r²SCAN run on CsLa2CuSe4 [Cmcm, No. 63] (remark: without LO-TO splitting) finished: highest-frequency Γ mode without LO–TO splitting = 200 cm⁻¹
r2SCAN+rVV10 run on Cd2AlCl5 [I222, No. 23] (remark: without LO-TO splitting) finished: highest-frequency Γ mode without LO–TO splitting = 483 cm⁻¹
HSE run on KH2ClF6 [C2/m] (remark: without LO-TO splitting) finished: highest-frequency Γ mode without LO–TO splitting = 3629 cm⁻¹
r2SCAN+rVV10 run on KAuSe [Cmcm, No. 63] (remark: without LO-TO splitting) finished: highest-frequency Γ mode without LO–TO splitting = 235 cm⁻¹
r2SCAN+rVV10 run on Tl4Ta2Se11 [P-1] (remark: without LO-TO splitting) finished: highest-frequency Γ mode without LO–TO splitting = 286 cm⁻¹
HSE run on PbClF (lead fluorochloride) [Pnma, No. 62] (remark: without LO-TO splitting) finished: highest-frequency Γ mode without LO–TO splitting = 294 cm⁻¹
r2SCAN+rVV10 run on AuOCl (gold oxychloride) [P21/c, No. 14] (remark: without LO-TO splitting) finished: highest-frequency Γ mode without LO–TO splitting = 635 cm⁻¹
r2SCAN+rVV10 run on Na3VS4 (sodium tetrathiovanadate) [I-43m, No. 217] (remark: without LO-TO splitting) finished: highest-frequency Γ mode without LO–TO splitting = 456 cm⁻¹
HSE run on orthorhombic BiBO (remark: without LO-TO splitting) finished: highest-frequency Γ mode without LO–TO splitting = 1351 cm⁻¹; vs expt.: BiB3O6 (C2): highest zone-centre phonon 1484 cm⁻¹ (single crystal, 300 K, polarized infrared reflectivity)
r2SCAN+rVV10 run on LaF3 [R-3c] (remark: without LO-TO splitting) finished: highest-frequency Γ mode without LO–TO splitting = 440 cm⁻¹
r2SCAN+rVV10 run on BiHg4Se2Cl5 [P21/c] (remark: without LO-TO splitting) finished: highest-frequency Γ mode without LO–TO splitting = 297 cm⁻¹
r2SCAN+rVV10 run on BiCl3 (bismuth trichloride) [Pnma, No. 62] (remark: without LO-TO splitting) finished: highest-frequency Γ mode without LO–TO splitting = 305 cm⁻¹
r2SCAN+rVV10 run on Ba2ZrTiS6 [P21/c] (remark: without LO-TO splitting) finished: highest-frequency Γ mode without LO–TO splitting = 428 cm⁻¹
r2SCAN+rVV10 run on Li2Si6O13 [C2] (remark: without LO-TO splitting) finished: highest-frequency Γ mode without LO–TO splitting = 1218 cm⁻¹
r2SCAN+rVV10 run on YAgCdP2 [P3m1, No. 156] (remark: without LO-TO splitting) finished: highest-frequency Γ mode without LO–TO splitting = 291 cm⁻¹
r2SCAN+D4 run on ScSeI [Pmmn] (remark: without LO-TO splitting) finished: highest-frequency Γ mode without LO–TO splitting = 267 cm⁻¹
r²SCAN run on NaAu3Te2 [R-3m, No. 166] (remark: without LO-TO splitting) finished: highest-frequency Γ mode without LO–TO splitting = 207 cm⁻¹
r²SCAN run on MoSBr [F-43m, No. 216] (remark: without LO-TO splitting) finished: highest-frequency Γ mode without LO–TO splitting = 466 cm⁻¹
r²SCAN run on CaGaAlS4 [I-4, No. 82] (remark: without LO-TO splitting) finished: highest-frequency Γ mode without LO–TO splitting = 473 cm⁻¹
r2SCAN+rVV10 run on BiF3 (bismuth fluoride) [P63/mmc, No. 194] (remark: without LO-TO splitting) finished: highest-frequency Γ mode without LO–TO splitting = 465 cm⁻¹
r²SCAN run on Rb5Lu3F14 [P4/mnc, No. 128] (remark: without LO-TO splitting) finished: highest-frequency Γ mode without LO–TO splitting = 547 cm⁻¹
r2SCAN+rVV10 run on SnICl [Pca21] (remark: without LO-TO splitting) finished: highest-frequency Γ mode without LO–TO splitting = 237 cm⁻¹
r²SCAN run on Na7(HPO4)2(PO4) [Pmn21, No. 31] (remark: without LO-TO splitting) finished: highest-frequency Γ mode without LO–TO splitting = 3233 cm⁻¹
HSE06+D3 run on KSnAs [R3m, No. 160] (remark: without LO-TO splitting) finished: highest-frequency Γ mode without LO–TO splitting = 230 cm⁻¹